First-principles data

Q: What does r2SCAN give for HfTi6N7 in C2/m, No. 12?
A: The density of states within about 0.4 eV of the Fermi energy is 0.394 states/eV per atom.

Q: What does PBE give for stannite Cu2HgSnSe4 in I-42m (+3% shear strain between [100] and [001])?
A: The strain energy Es is 2.040 meV per atom and the tangential stress is 0.844 GPa.

Task: estimate the LAK result for AlB3N4 in R3m, No. 160 (at 3 GPa).
Answer: effective mass of electrons 0.48 m0

Q: What does HSE06 give for Mg3SSeTe in P3m1, No. 156?
A: The theoretical minimum direct band gap is 2.257 eV.

Task: estimate the PBEsol result for hexagonal Gd2O3 in P-3m1.
Answer: V/N 14 Å3/atom
Experimentally, Gd2O3 (Ia-3) has a volume of 15.70 Å³/atom (diffraction).

Task: estimate the PBE0@PBE result for Li2NbSbO6 in R3, No. 146 (on the lattice of Li2NbBiO6).
Answer: theoretical E_gap 5.2 eV

Task: estimate the r2SCAN result for AlAg in Pm-3m.
Answer: density of states within about 0.2 eV of the Fermi energy 0.422 states/eV per atom and ⟨vF⟩ 8.681 10⁵ m/s

Q: What does PBEsol give for RuO2 (ruthenium dioxide) in P4_2/mnm, No. 136?
A: The E_form is -1.2 eV/atom.
Experimentally, RuO2 (P42/mnm) has a formation enthalpy of -305.1 kJ/mol, or -1.054 eV/atom (298 K, Kubaschewski thermochemical tables).

Task: estimate the MACE-MPA-0+D3(BJ) (machine-learned potential) result for Mg3Zn5O8 in P3m1 (-1% biaxial strain in the (11-20) plane).
Answer: V/N 12 Å3/atom

Task: estimate the PBEsol result for Zn3InAlO6 in R3m, No. 160 (-2.4% uniaxial strain along [1-100]).
Answer: lattice parameter c 41.59 Å, ρ 5.745 g/cm^3, average nearest-neighbor distance ⟨dNN⟩ 1.948 Å, distance from oxygen to the closest atom in its first coordination shell 1.858 Å, maximum first-shell bond length around oxygen 2.184 Å and strain averaged over the two transverse directions 0.825 %

Task: estimate the PBEsol result for Pb3ZrTi2O9 in Pm (+2.25% biaxial strain in the (001) plane).
Answer: hole conductivity effective mass (directional harmonic mean) 0.563 m0, strain energy Es 7.415 meV per atom and average of the two in-plane principal stresses (tension taken as positive) 4.176 GPa

Task: estimate the PET-OMat-S+D3(BJ) (machine-learned potential) result for CdCl2 in R-3m (remark: without LO-TO splitting).
Answer: highest optical phonon frequency at Γ 221 cm^-1